formula & symmetry & case & functional & result & experiment \\
\hline
Ga & Cmce & +0.8% uniaxial strain along [010] & MACE-MPA-0 (machine-learned potential) & strain energy per atom 0.185 meV/atom; uniaxial stress (tension positive) 0.381 GPa & - \\
Ge4SSe3 & No. 6 & biaxial ε∥ = +1%, (001) plane & GLLB-SC & electron effective mass 0.28 m_0 & - \\
Ga4Al2P5As & No. 8 & biaxial ε∥ = -1%, (001) plane & RPBE & volume per atom 22 Å^3/atom & - \\
NiO & R-3m & +3% biaxial strain in the (11-20) plane & PET-OMat-S (machine-learned potential) & volume per atom 10 Å^3/atom & unstrained NiO (Fm-3m): volume = 9.12 Å³/atom (diffraction) \\
cubic perovskite cesium cadmium fluoride & - & - & BLYP & calculated direct band gap 3.868 eV & - \\
In4Ga4Se6TeS & No. 38 & -1% [010] uniaxial strain & PET-OMAD-S (machine-learned potential) & volume per atom 25 Å^3/atom & - \\
wurtzite aluminum nitride & - & -2.4% [11-20] uniaxial strain & GGA-PBE & electron effective mass 0.31 m_0 & - \\
CaMg2PBi & No. 156 & - & GGA-PBEsol & volume per atom 25 Å^3/atom & - \\
Ag2Cu2SeTe & No. 99 & - & WC & heat of formation 0.0 eV per atom & - \\
WVSe4 & P-6m2 & - & PBE+D3(BJ) & net magnetization 0.1 μB/atom & - \\
Ga3AlO6 & Cm & -2.4% uniaxial strain along [010] & GLLB-SC & calculated electronic band gap 5.0 eV & Al0.5Ga1.5O3 (alloy, monoclinic beta, C2/m): band gap = 5.15 eV (film, XPS energy loss onset) \\
Sb3AsSe3 & No. 160 & - & PET-MAD-S 1.6 (machine-learned potential) & wavenumber of the lowest-lying optical phonon at the Brillouin zone centre (negative if imaginary) 25.28 cm^-1 & - \\